{"formula": "BaLa₂Zn₃", "sg": "P4/mmm", "case": "neutral vacancy on the Zn sublattice (V_Zn) (14-fold site), 24-atom cell", "xc": "r2SCAN", "density of states within about 0.4 eV of the Fermi energy [states/eV per atom]": 0.934}
{"formula": "Hf4Co7Ge6", "sg": "Im-3m", "case": "Ni substituting for Co (6-fold site), 7.14% Ni", "xc": "PBEsol", "density of states within about 0.4 eV of the Fermi energy [states/eV per atom]": 0.543}
{"formula": "ScCu₆Si₂", "sg": "P4/mmm", "case": "Hf replacing Sc (Hf_Sc), 1 in 4", "xc": "HISS", "density of states within about 0.4 eV of the Fermi energy [states/eV per atom]": 0.254}
{"formula": "Sr₂Cu₃InSn₄", "sg": "P4̄m2", "xc": "r²SCAN+SOC", "density of states within about 0.4 eV of the Fermi energy [states/eV per atom]": 0.313}
{"formula": "Co₇Ni", "sg": "Fm3̄m", "xc": "r2SCAN", "density of states within about 0.4 eV of the Fermi energy [states/eV per atom]": 0.867, "spin polarisation in the vicinity of the Fermi level [%]": -70.36, "largest local spin magnetic moment μ_spin [μ_B]": 1.948}
{"formula": "fluorite-type NpH₂", "case": "Ta replacing Np (Ta_Np), 1 in 16", "xc": "HSE12", "remark": "not the ground state", "density of states within about 0.4 eV of the Fermi energy [states/eV per atom]": 0.141, "spin polarisation in the vicinity of the Fermi level [%]": -38.64, "total magnetic moment per cell [μ_B]": 59.95, "largest local spin magnetic moment μ_spin [μ_B]": 3.191}
{"formula": "ScTiCu₄Al₂", "sg": "P4/mmm", "case": "Si replacing Al (Si_Al) (14-fold site), 1 in 8", "xc": "PBEsol", "density of states within about 0.4 eV of the Fermi energy [states/eV per atom]": 0.317}
{"formula": "MgZrRh", "sg": "Pnma", "xc": "BEEF-vdW", "density of states within about 0.4 eV of the Fermi energy [states/eV per atom]": 0.631}
{"formula": "NaFeF₃", "sg": "Pnma", "xc": "PBEsol", "density of states within about 0.4 eV of the Fermi energy [states/eV per atom]": 0.634, "spin polarisation in the vicinity of the Fermi level [%]": -99.99, "largest local spin magnetic moment μ_spin [μ_B]": 3.510, "experiment": "ordered moment 4.246 μB (for Fe, 2 K, neutron powder diffraction)"}
{"formula": "RuPdGa₂", "sg": "Fm3̄m", "case": "Au replacing Ru (Au_Ru), 1 in 8", "xc": "r²SCAN+rVV10", "density of states within about 0.4 eV of the Fermi energy [states/eV per atom]": 0.462}
{"formula": "La4SbAs2Te", "sg": "P2/m", "case": "Br substituting for Te, 1 in 4", "xc": "r²SCAN+D4+SOC", "density of states within about 0.4 eV of the Fermi energy [states/eV per atom]": 0.343}
{"formula": "TiAl3-type Pd₃In", "sg": "I4/mmm", "case": "Sn replacing Pd (Sn_Pd) (site 2 of 2), 1 in 24", "xc": "r2SCAN", "density of states within about 0.4 eV of the Fermi energy [states/eV per atom]": 0.419}